First-principles data

compound, symmetry, case, theory, remark, calculated smallest valence-to-conduction band gap at the same k-point [eV], observed
CaMgH4, P2_1/m, "-2.25% biaxial strain in the (010) plane, other dimensions held", HSE06@PBE, -, 4.171, -
cadmium chloride (CdCl2), R-3m, +4.5% biaxial strain in the (0001) plane, TASK, -, 5.081, "unstrained CdCl2 (R-3m): band gap = 6.4 eV (single crystal, near-normal-incidence reflectance)"
NaBiTi2O6, P4mm, +1.5% biaxial strain in the (001) plane, GW (G0W0 from PBE), -, 3.917, "unstrained Bi0.5Na0.5TiO3 (rhombohedral perovskite, R3c): band gap = 3.3 eV"
alpha-quartz beryllium fluoride, -, -, HSE06@PBE, -, 10.61, -
TaVO5, Pm, -, GGA-PBE, -, 1.406, -
GeSi2O6, C222, -, HSE06@PBE, -, 6.737, -
CdSnGe2O7, C2, -2.4% biaxial strain in the (001) plane, HSE06@PBE, -, 3.973, -
MgZnSe2, Cm, "+2.4% uniaxial strain along [001], other dimensions held", HSE06@PBE, -, 2.701, -
hafnium disulfide (HfS2), -, nanosheet, r²SCAN, -, 2.444, -
niobium pentoxide (Nb2O5), Cmmm, +2.4% uniaxial strain along [100], WC, -, 2.023, "unstrained Nb2O5 (orthorhombic T-phase, Pbam): band gap = 3.42 eV (powder, UV-vis spectroscopy)"
Cs3RbPt2Cl12, P-4m2, -, r²SCAN, -, 2.250, -
MoO3, -, sheet, HSE06@PBE, -, 4.163, -
PtPdSe4, P2_1/c, +1% biaxial strain in the (001) plane, rev-vdW-DF2, doubtful: the gap is so narrow that the bands may be crossed or inverted, 0.556, -
In4Se3S, P3m1, -1.2% biaxial strain in the (0001) plane, PBE0@PBE, -, 1.907, -
Mg3H4O5, P-3m1, +1% uniaxial strain along [1-100], PBE0@PBE, -, 6.728, -
InGa3Se4, P3m1, on the lattice of InGa3S4, PBE+D3(BJ), -, 1.281, -
Cs2Pb2Br3I3, Pmmm, -, HSE06, -, 2.080, "Cs2Pb2Br3I3 (alloy, Pnma): band gap = 2.17 eV (film, 295 K, optical absorption)"
Ca2AlTaO6, I4/m, at 8 GPa, HSE06@PBE, -, 6.146, -
GeSi3, Pmc2_1, +4.5% shear strain between [001] and [100], GFN1-xTB (tight binding), -, 0.364, -
Ca2MgZn3O6, R3, "-3% biaxial strain in the (0001) plane, other dimensions held", HSE06@PBE, -, 3.560, -
rock-salt GaN, Fm-3m, -, GGA-PBEsol, -, 2.789, GaN (P63mc): band gap = 3.36 eV (bulk)
Ge2SeTe, Cm, +3.6% shear strain between [100] and [010], GGA-PBEsol, doubtful: a label or description may not fit the structure that was computed, 0.210, -
SnGeN2, Ima2, -1.5% biaxial strain in the (010) plane, GGA-PBEsol, -, 1.404, -
Sr2ZnN2, I4/mmm, "+2% biaxial strain in the (100) plane, other dimensions held", GLLB-SC, -, 2.187, -
rutile germanium dioxide, -, -, HSEsol, -, 3.463, "optical gap = 5.35 eV (rutile, direct-allowed transition)"
SnPbSSe, P3m1, -, LDA, -, 0.564, -
diphosphorus triselenide (P2Se3), Pnma, -, mBJ, -, 1.018, -
yttrium tantalate (YTaO4), P2_1, -1% biaxial strain in the (010) plane, GGA-PBE, -, 3.288, unstrained YTaO4 (C2/c): band gap = 5.0 eV (transmittance)
La2YTaO7, Cmmm, at 2.5 GPa, GGA-PBEsol, -, 3.213, -
sulfur (S), P3_221, -, HSE06@PBE, -, 3.575, -
Na2PtH6, Fm-3m, +1% biaxial strain in the (001) plane, LDA (VWN), -, 4.050, -
Mg2ZnO3, P-3m1, -, GGA-PBEsol, -, 3.128, -